With DFT-PBEsol, we obtain for monoclinic nickel silver copper antimonide Ni$_{4}$AgCuSb$_{2}$ (Pm) a theoretical density of 9.770 g cm⁻³, a mean nearest-neighbour (NN) spacing of 2.549 angstrom, an a-axis length of 4.825 angstrom, a b-axis length of 4.238 angstrom, a lattice constant c of 5.402 angstrom and an angle between the a and c axes of the conventional cell of 91.73 deg. With PBE0, we obtain for trigonal C1 S1 Sc2 (P3m1) a theoretical direct gap E$_{g}$,dir of 2.844 eV. With CHGNet 0.3.0 (machine-learned potential), we obtain for orthorhombic hafnium titanium silicide HfTiSi$_{2}$ (Pmc2$_{1}$) ((001) in-plane biaxial strain of +0.75%) an E(ε) − E(0) of 0.753 meV atom⁻¹ and an average in-plane stress (σ$_{xx}$ + σ$_{yy}$)/2 (tensile > 0) of 0.905 GPa. Calculations on cubic lanthanum manganese titanium oxide La$_{2}$MnTiO$_{6}$ (Fm-3m) with DFT-PBEsol yield a lowest Γ-point phonon frequency excluding acoustic modes (imaginary reported as negative) of -142.7 cm^-1. With PW91, we obtain for hexagonal VSn$_{2}$ intermetallic (P6$_{4}$22) (+1.2% strain applied along the [0001] axis) a net magnetic moment μ of 0.2 Bohr magnetons per atom. With DFT-PBEsol, we obtain for monoclinic platinum gold nickel silicide PtAuNi$_{2}$Si$_{4}$ (Pm) a volume of 14 Å³/atom. In experiments on GeO2 (P42/mnm), the band gap is 4.68 eV (rutile, 10 K, optical absorption). With PBE0, we obtain for rutile germanium dioxide a theoretical direct gap E$_{g}$,dir of 4.662 eV. Calculations on InLiO (P-42m) with DFT-PBEsol yield a volume of 16 Å³/atom.